Simulation summary

According to PBEsol, Pb₄Ge₇C₅ in Pm, no. 6 (5 GPa) has a density of states within about 0.4 eV of the Fermi level of 0.273 states/eV per atom.
According to PET-OMat-S (machine-learned potential), MnCo4Al5 in P4/mmm (+0.75% uniaxial strain along [100]) has an energy relative to the unstrained cell of 0.364 meV/atom and a uniaxial stress, positive in tension of 1.266 GPa.
At the r2SCAN level, L12 SnPd₃ in Pm3̄m, no. 221 ((001) in-plane biaxial strain of -2%) shows a volume of 15.7 Å³ per atom. In experiments on unstrained SnPd3 (Pm-3m), the volume is 15.61 Å³/atom (diffraction).
According to r2SCAN, Ti₃TaO₈ in R3̄, no. 148 has a volume of 9.9 Å³ per atom.
According to r2SCAN, CuBr₂ in Pa3̄, no. 205 (remark: doubtful) has a largest spin moment on one atom of 0.445 μB. When CuBr2 (C2/m) is measured, the ordered moment is 0.39 μB (for Cu, 1.8 K, neutron powder diffraction).
At the PBEsol level, ordered Sc₃Ga₀.₅Al₀.₅ in P6̄m2, no. 187 shows a volume of 20.6 Å³ per atom.
According to r2SCAN, PtCo in P4/nmm, no. 129 has a magnetic moment of 1.15 μB per atom. Experimentally, PtCo (L1_0, P4/mmm) has a saturation moment per atom of 0.95 μB (sample only partially ordered, neutron diffraction).
At the PBEsol level, MoWIr4Si2 in P4/mmm shows a volume of 13.7 Å³ per atom.